## BaRh$_3$Ge$_2$ in #74
DFT (r2SCAN) results
volume: 18.2 Å³/atom

## Ca$_2$BeAs$_2$ in #72
r2SCAN+rVV10 results
volume: 21.6 Å³/atom

## KVN$_2$ in #129
DFT (r2SCAN) results
volume: 14.5 Å³/atom

## Sr$_3$Sn$_4$Se$_7$ in #1
r2SCAN+rVV10 results
volume: 29.0 Å³/atom

## spinel ZnCo$_2$O$_4$
r2SCAN+U results
volume: 9.4 Å³/atom

## PtGaSi in P4/nmm
DFT (r2SCAN) results
volume: 16.6 Å³/atom

## MgRhAs in #62
DFT (r2SCAN) results
volume: 16.2 Å³/atom

## V$_2$Mo$_2$O$_{11}$ in #2
r2SCAN+rVV10 results
volume: 12.7 Å³/atom

## InAs$_4$O$_6$I in #191
r2SCAN+rVV10 results
volume: 18.4 Å³/atom

## Nd$_2$GaAlO$_6$ in #14
DFT (r2SCAN) results
volume: 11.1 Å³/atom

## PbTa$_2$O$_6$ in #15
DFT (r2SCAN) results
volume: 13.2 Å³/atom

## LaNiIn$_4$ in #63
DFT (r2SCAN) results
volume: 23.0 Å³/atom
lab value: volume 22.78 Å³/atom (diffraction)

## BaTa$_2$O$_3$(AsO$_4$)$_2$ in #155
DFT (r2SCAN) results
volume: 13.9 Å³/atom

## LaRuGa in P4/nmm
DFT (r2SCAN) results
volume: 22.9 Å³/atom

## Re$_2$Al$_2$Si in #107, spin-unpolarized
DFT (r2SCAN) results
volume: 13.7 Å³/atom

## TiReP in #189
DFT (r2SCAN) results
volume: 13.8 Å³/atom